Computed values

Within rigid-ion Morse (force field), orthorhombic O6 Si2 Ti1 in C222 (under an applied pressure of 4 GPa) (remark: without LO-TO splitting) is found to have a top zone-centre optical mode of 1110 cm-1.
cubic NbP (niobium phosphide) in Fm-3m was studied in r2SCAN meta-GGA (remark: without LO-TO splitting), where its top zone-centre optical mode equals 276 cm-1. In the lab, NbP (I41md) shows a highest zone-centre phonon of 391 cm⁻¹ (single crystal, Raman at room temperature).
Within DFT (PBEsol), trigonal Pb3 S2 Se1 in P-3m1 (under uniaxial strain of -0.75% in the [0001] direction) (remark: without LO-TO splitting) is found to have a top zone-centre optical mode of 228 cm-1.
Within DFT (PBEsol), LaCuOSe in P4/nmm (+1% uniaxial strain along [100]) (remark: without LO-TO splitting) is found to have a top zone-centre optical mode of 433 cm-1.
Within PET-MAD-S 1.6 (machine-learned potential), CuSbS2 in C2/m (remark: without LO-TO splitting) is found to have a top zone-centre optical mode of 285 cm-1. Experiment gives CuSbS2 (chalcostibite, Pnma) a highest zone-centre phonon of 335 cm⁻¹ (film, Raman).
Within PET-OMat-S+D3(BJ) (machine-learned potential), trigonal Ba1 Be1 Te2 in P3m1 (remark: without LO-TO splitting) is found to have a top zone-centre optical mode of 427 cm-1.
orthorhombic Cd1 Mg1 O4 Sn2 in Amm2 was studied in MACE-MPA-0 (machine-learned potential) (remark: doubtful: it relaxed to a cell whose proportions differ from the given one's by over 8%; without LO-TO splitting), where its top zone-centre optical mode equals 489 cm-1.
Within PBE+D3(BJ), trigonal Mo2 S3 Te1 in P3m1 (+1.5% strain along the [0001] axis, no transverse cell relaxation) (remark: without LO-TO splitting) is found to have a top zone-centre optical mode of 451 cm-1.
orthorhombic Cd1 S1 Se1 Zn1 in Pmm2 (-3% (001) biaxial strain, out-of-plane dimension fixed) was studied in DFT (PBE) (remark: without LO-TO splitting), where its top zone-centre optical mode equals 281 cm-1.
CaF2 in Fm-3m (-2% biaxial strain in the (001) plane) was studied in DFT (PBEsol) (remark: without LO-TO splitting), where its top zone-centre optical mode equals 346 cm-1. In the lab, unstrained CaF2 (fluorite, Fm-3m) shows a highest zone-centre phonon of 320 cm⁻¹ (Raman spectroscopy).
hexagonal N2 Ru1 W1 in P63/mmc was studied in PET-MAD-S 1.6 (machine-learned potential) (remark: without LO-TO splitting), where its top zone-centre optical mode equals 580 cm-1.
Within SevenNet-l3i5 (machine-learned potential), trigonal Mn2 Pd1 in P-3m1 (remark: without LO-TO splitting) is found to have a top zone-centre optical mode of 429 cm-1.
Within r2SCAN meta-GGA, tetragonal HfO2 (hafnia) in P42/mnm (with the lattice vectors of VO2) (remark: without LO-TO splitting) is found to have a top zone-centre optical mode of 1130 cm-1. Experiment gives unstrained HfO2 (monoclinic, P21/c) a highest zone-centre phonon of 774 cm⁻¹ (highest Raman-active mode, Raman spectroscopy).
Within PET-OMAD-S+D3(BJ) (machine-learned potential), CuAu-ordered InGaSb2 in P-4m2 (remark: without LO-TO splitting) is found to have a top zone-centre optical mode of 211 cm-1.
hexagonal lanthanum oxysulfide in P-3m1 (+1.2% equibiaxial strain in (11-20)) was studied in DFT (PBEsol) (remark: without LO-TO splitting), where its top zone-centre optical mode equals 396 cm-1.
rhombohedral K2Sn2O3 was studied in r2SCAN meta-GGA (remark: without LO-TO splitting), where its top zone-centre optical mode equals 720 cm-1.
orthorhombic Nb1 P2 Ta1 in Pmm2 was studied in DFT-LDA (remark: without LO-TO splitting), where its top zone-centre optical mode equals 405 cm-1.
Within SevenNet-0+D3(BJ) (machine-learned potential), orthorhombic O3 Te1 Zr2 in Pmm2 (remark: without LO-TO splitting) is found to have a top zone-centre optical mode of 722 cm-1.
PbGe2C in P-6m2 was studied in PET-OMAD-S (machine-learned potential) (remark: without LO-TO splitting), where its top zone-centre optical mode equals 616 cm-1.
tetragonal F1 H2 Sc1 in P4/mmm was studied in DFT (PBE) (remark: without LO-TO splitting), where its top zone-centre optical mode equals 1425 cm-1.
Within MACE-MPA-0 (machine-learned potential), monoclinic Cr2 Hf5 N8 W1 in Cm (remark: not the ground state; doubtful; without LO-TO splitting) is found to have a top zone-centre optical mode of 535 cm-1.
Within PET-OMat-S (machine-learned potential), a sheet of TiSnSe4 (+1.5% biaxial strain in its plane) (remark: without LO-TO splitting) is found to have a top zone-centre optical mode of 259 cm-1.
Within optB88-vdW, SiSn in P63mc (remark: without LO-TO splitting) is found to have a top zone-centre optical mode of 335 cm-1.
Within SevenNet-0 (machine-learned potential), hexagonal Be1 F4 K1 Na1 in P63 (remark: without LO-TO splitting) is found to have a top zone-centre optical mode of 837 cm-1.